First-principles data

GaBPSb (P3m1) (-4.5% uniaxial strain along [0001]) was studied in DFT-PBEsol, where its volume per atom equals 18.3 Å^3/atom.

Ba2ZnWO6 (Fm-3m, No. 225) (P = 4 GPa) was studied in DFT-PBEsol, where its volume per atom equals 12.9 Å^3/atom. In the lab, Ba2ZnWO6 (Fm-3m) at ambient pressure shows a volume of 13.37 Å³/atom (diffraction).

Within DFT (LDA), Li2ZnGe (F-43m, No. 216) is found to have a volume per atom of 13.3 Å^3/atom. When it is measured, the volume is 14.28 Å³/atom (diffraction).

Within SevenNet-l3i5 (machine-learned potential), CuAl3 (I4/mmm, No. 139) is found to have a volume per atom of 15.1 Å^3/atom.

Within PET-OMAD-S (machine-learned potential), omeiite (OsAs2) (Pnnm) is found to have a volume per atom of 16.9 Å^3/atom. Experiment gives OsAs2 (Pnnm) a volume of 16.82 Å³/atom (diffraction).

1T-SnS2 (under biaxial strain of +1.5% in the (0001) plane) was studied in MACE-MPA-0+D3(BJ) (machine-learned potential), where its volume per atom equals 22.6 Å^3/atom.

CrB-type NiB (under biaxial strain of -2.4% in the (100) plane) was studied in DFT-PBEsol, where its volume per atom equals 7.7 Å^3/atom. Measurements on unstrained NiB (Cmcm) find a volume of 8.02 Å³/atom (diffraction).

Within PBE+D3, gamma-CuBr (F-43m) is found to have a volume per atom of 22.9 Å^3/atom. Experimentally, it has a volume of 23.03 Å³/atom (diffraction).

NbFeSb half-Heusler (P = 6 GPa) was studied in PET-OMAD-S (machine-learned potential), where its volume per atom equals 16.5 Å^3/atom.

Within DFT-PBEsol, elpasolite Cs2NaYBr6 (Fm-3m, No. 225) is found to have a volume per atom of 35.4 Å^3/atom. As measured, it has a volume of 36.12 Å³/atom (diffraction).

CsCl-type CsBr (Pm-3m, No. 221) was studied in r²SCAN+D3(BJ), where its volume per atom equals 39.4 Å^3/atom.

Within DFT-PBEsol, rock salt YAs is found to have a volume per atom of 23.7 Å^3/atom. As measured, it has a volume of 24.21 Å³/atom (diffraction).

GaBAs2 (R3m, No. 160) was studied in PET-OMAD-S (machine-learned potential), where its volume per atom equals 18.0 Å^3/atom.

rock salt MgS (under biaxial strain of +1% in the (001) plane) was studied in PBE+D3(BJ), where its volume per atom equals 17.8 Å^3/atom. When unstrained MgS (Fm-3m) is measured, the volume is 17.61 Å³/atom (diffraction).

Within DFT-PBEsol, AlBP2 (R3m, No. 160) is found to have a volume per atom of 15.8 Å^3/atom.

fcc Cu (under biaxial strain of -0.75% in the (001) plane) was studied in DFT-PBEsol, where its volume per atom equals 11.2 Å^3/atom. In experiments on unstrained Cu (Fm-3m), the volume is 11.49 Å³/atom (180 K, diffraction).